Calculated properties

PET-OMat-S (machine-learned potential) gives trigonal Al3P2As [P3m1] (in the unit cell of Ga3P2As) (remark: without LO-TO splitting) a highest-frequency Γ mode without LO–TO splitting of 425 cm^-1.
MACE-MPA-0+D3(BJ) (machine-learned potential) gives Cd3S3O10 [P21] (remark: without LO-TO splitting) a highest-frequency Γ mode without LO–TO splitting of 1080 cm^-1.
WC gives a sheet of HfPtS2Se2 (remark: doubtful) an E_vac − E_VBM of 5.46 eV.
PET-OMat-S (machine-learned potential) predicts that orthorhombic ordered InP0.25Sb0.75 [Amm2] has a polycrystalline shear modulus in the Voigt-Reuss-Hill approximation of 18.92 GPa and an E_Hill of 49.17 GPa.
rSCAN predicts that orthorhombic CaMgCuO3 [Imm2] (at a pressure of 12 GPa) has a calculated bandgap of 0.00 eV.
SevenNet-0 (machine-learned potential) predicts that trigonal WSiC2 [P3m1] (remark: without LO-TO splitting) has a highest-frequency Γ mode without LO–TO splitting of 814 cm^-1.
r²SCAN gives monoclinic Sn2HfGeAs4 [Cm] a hole effective mass mh* harmonically averaged over directions of 0.696 m_0.
GGA-PBE predicts that trigonal CdHgSTe [P3m1] ((0001) biaxial strain, ε = -0.8%) has a V/N of 31.5 Å^3/atom.
SevenNet-l3i5 (machine-learned potential) predicts that monoclinic ZnSiS3 [Cc] (+3% [001] uniaxial strain) has a V/N of 22.0 Å^3/atom.
GGA-PBE gives orthorhombic SiO2 (silica) [Ima2] (under +3% shear between [001] and [100]) an elastic strain energy of 1.014 meV atom⁻¹ and a shearing stress (τ) of 0.563 GPa.
SevenNet-0 (machine-learned potential) predicts that rhombohedral AlV3O6 [R3] has a wavenumber of the lowest-lying optical phonon at the Brillouin zone centre (negative if imaginary) of 146.5 cm^-1.
GGA-PBE gives La2Pb [P63/mmc] a density of electronic states g(E) within roughly 0.2 eV on either side of the Fermi level of 1.823 states/eV per atom, a polycrystalline shear modulus in the Voigt-Reuss-Hill approximation of 16.60 GPa, an E_Hill of 44.19 GPa, a C11 of 63.35 GPa, a C12 of 40.98 GPa and a C13 of 26.37 GPa.
r²SCAN predicts that monoclinic Sn4SiGeP8 [Pm] has a calculated density of 3.787 g/cm3, a ⟨dNN⟩ of 2.375 Å, a lattice parameter a of 10.22 Å, a lattice parameter b of 3.903 Å, a cell length c of 10.33 Å and an interaxial angle β in the conventional cell of 118.8 °.
GGA-PBEsol gives orthorhombic LiC [Immm] a calculated Eg^dir of 3.447 eV.
PET-OMat-S (machine-learned potential) gives Fe2Ru2Ni [I4mm] a V/N of 12.5 Å^3/atom.
GGA-PBE predicts that Na2CdGe [F-43m] has a wavenumber of the lowest-lying optical phonon at the Brillouin zone centre (negative if imaginary) of 98.75 cm^-1.
GGA-PBEsol predicts that orthorhombic GeSi2O6 [C222] ((100) biaxial strain, ε = +1.2%) has an electron effective mass of 0.53 m_0.
PBE+D3(BJ) predicts that trigonal ordered MoS1.5Se0.5 [P3m1] has a lattice parameter a of 3.180 Å, a cell length c of 12.24 Å, a calculated density of 5.684 g/cm3, a ⟨dNN⟩ of 2.422 Å, a distance from sulfur to the closest atom in its first coordination shell of 2.397 Å and a longest S–neighbour distance in the first coordination sphere of 2.407 Å.
GGA-PBE predicts that monoclinic YScBN3 [Pm] has a formation enthalpy of -1.00 eV atom⁻¹.
PET-OMAD-S (machine-learned potential) gives monoclinic ZrTiSn2S8 [C2/m] (biaxially strained by -3.6% in the (001) plane, cell otherwise fixed) an elastic strain energy of 20.68 meV atom⁻¹ and a direction-averaged in-plane stress σip (positive for tension) of -4.634 GPa.
HSE06@PBE gives rhombohedral Li7NbO6 [R3] ((0001) biaxial strain, ε = +2%) a calculated Eg^dir of 6.005 eV.
Tersoff (force field) gives SiC [P3m1] a V/N of 10.1 Å^3/atom. In the lab, SiC (R3m) shows a volume of 10.35 Å³/atom (diffraction).
GGA-PBEsol gives tetragonal Sr2HfNbO6 [P4/mmm] a formation enthalpy of -3.20 eV atom⁻¹.
LDA predicts that rhombohedral Mn3SnO [R-3m] has a density of electronic states g(E) within roughly 0.4 eV on either side of the Fermi level of 0.911 states/eV per atom and a largest single-site spin moment (m_max) of 2.780 μB.